With PET-OMat-S (machine-learned potential), we obtain for Co4MoV (C2/m) a shear modulus (Hill average) of 89.89 GPa, a Young's modulus (Hill average) of 235.1 GPa, a highest zone-centre vibration of the computed cell of 292.8 cm⁻¹, a Poisson's ratio (Hill average) of 0.307, a longitudinal speed of sound in a polycrystal of 5.986 km/s and a transverse speed of sound in a polycrystal of 3.156 km/s. With DFT-PBE, we obtain for the (11-20) surface of GaCaGeH (P3m1) (8.3 Å film) a surface energy of 0.71 J/m². Calculations on RuGa3 (P42/mnm) with DFT (LDA) yield a lattice constant a of 6.392 Å and a lattice constant c of 6.616 Å. When it is measured, a = 6.473, c = 6.706 Å (diffraction). With rev-vdW-DF2, we obtain for NbCrS2Se2 (P2/m) a net magnetic moment of 0.41 μB per atom. With DFT-r2SCAN, we obtain for KIn2Ga2 (I4/mmm) a density of states within about 0.2 eV of the Fermi level of 0.246 states/eV per atom. Calculations on the (010) surface of ordered In0.25Ga0.25Al0.5Sb (Cm) (8.8 Å film) with MACE-MPA-0 (machine-learned potential) yield a surface energy of 0.45 J/m². Calculations on a 2D slab of ZrPCl (P3m1) (3 layers) with HSE06@PBE yield a calculated smallest direct gap of 1.422 eV. With WC, we obtain for the (100) surface of marcasite-type FeSe2 (Pnnm) (11.8 Å film) (remark: doubtful) a work function of 4.59 eV. Calculations on the (001) surface of Ni2GeSi (P21) (9.2 Å film) with MACE-MPA-0 (machine-learned potential) yield a surface energy of 0.98 J/m². Calculations on a Zn_In center in CuInS2 (copper indium sulfide) (P63/mmc) (1 in 8) with DFT-PBEsol yield a substitution energy of 0.92 eV. With DFT-PBE, we obtain for the (100) surface of ZnSnN2 (Pca21) (8.9 Å film) a calculated band gap of 0.16 eV. Calculations on the (001) surface of beta-tin Si (I41/amd) (6.6 Å film) with BLYP yield a work function of 3.95 eV. When Si (Fd-3m) is measured, the work function is 4.8 eV (single crystal, (001) face, clean 2x1 reconstructed surface, doping below 1e18 cm-3, photoemission yield spectroscopy). With rev-vdW-DF2, we obtain for ordered NiS0.5Se0.5 (P4mm) a density of states within about 0.2 eV of the Fermi level of 1.173 states/eV per atom and a mean Fermi velocity of 3.152 10⁵ m/s. Calculations on Al4ZnCu (I422) with PET-MAD-S 1.6 (machine-learned potential) yield a lowest optical phonon at the zone centre (negative if imaginary) of 138.6 cm⁻¹. Calculations on AlMoB (C2/c) with DFT-PBEsol yield a lattice constant a of 3.189 Å, a lattice constant b of 13.98 Å and a lattice constant c of 3.090 Å. With DFT-PBEsol, we obtain for MoVN2 (P-3m1) a formation energy of -0.98 eV per atom. Calculations on the (10-10) surface of InAl2N3 (P-3m1) (10.5 Å film) with PBE+D3(BJ) (remark: doubtful: it includes the strain energy of another functional's geometry) yield a surface energy of 3.27 J/m². Calculations on Si substituting for Ge (site 8 of 9) in SnGe9 (Cm) (1 in 27) with DFT-r2SCAN yield a density of states within about 0.4 eV of the Fermi level of 0.039 states/eV per atom. With DFT-PBEsol, we obtain for the (111) surface of Al3Cu (Pm-3m) (11.2 Å film) a work function of 4.01 eV. Calculations on the (10-10) surface of CsTaTe3 (P63/mmc) (6.9 Å film) with WC yield a work function of 3.66 eV. Calculations on the (10-10) surface of wurtzite gallium nitride (P63mc) (5.5 Å film) with RPBE yield an ionization potential of 5.58 eV. In the lab, GaN (P63mc) shows an ionisation energy of 7.5 eV (p-type; sum of electron affinity and band gap). Calculations on the (11-20) surface of Ni2AsBi (P-6m2) (3.8 Å film) with DFT-PBEsol yield a surface energy of 0.64 J/m². With DFT-PBEsol, we obtain for the (11-20) surface of Al2CuAg (R3m) (7.2 Å film) a density of states within about 0.2 eV of the Fermi level of 0.334 states/eV per atom. Calculations on the (010) surface of RuIr5 (C2/m) (4.0 Å film) with DFT (LDA) yield a mean distance to the nearest neighbour of 2.523 Å, a distance between the film's outermost nuclei of 2.468 Å and a shortest distance between two atoms of 2.468 Å. Calculations on the (110) surface of CoRuSi2 (P4/mmm) (4.1 Å film) with vdW-DF-cx yield a work function of 4.99 eV. Calculations on a Sb_Ge center in ordered Sn0.5Ge0.5 (P63mc) (1 in 18) with DFT-r2SCAN (remark: doubtful) yield a density of states within about 0.4 eV of the Fermi level of 0.130 states/eV per atom. With DFT-r2SCAN, we obtain for a sheet of B2CTe (P3m1) (1 layer) (remark: doubtful: differences from other cells or methods may come from unequal k-meshes, smearings or other settings) a density of states within about 0.2 eV of the Fermi level of 0.239 states/eV per atom. With DFT-PBEsol, we obtain for the (11-20) surface of SnMgCS (R3m) (5.7 Å film) (remark: doubtful: the gap is so narrow that the bands may be crossed or inverted) a calculated band gap of 0.12 eV. Calculations on the (0001) surface of Sn (P63/mmc) (7.7 Å film, hydrogen-capped) with DFT-PBE yield a distance between the film's outermost nuclei other than H of 4.652 Å and a shortest distance between two atoms other than H of 2.852 Å. Calculations on a Sn_As center in ordered InAs0.5Sb0.5 (P-4m2) (1 in 8) with PET-OMat-S (machine-learned potential) yield a substitution energy of 0.85 eV. With HSE06@PBE, we obtain for SnSi5C6 (P31m) a calculated widest gap near the Fermi level of 3.353 eV and a calculated gap between filled and empty levels of 3.353 eV. With DFT (LDA), we obtain for half-Heusler SnPdHf a calculated widest gap near the Fermi level of 0.446 eV and a calculated gap between filled and empty levels of 0.446 eV.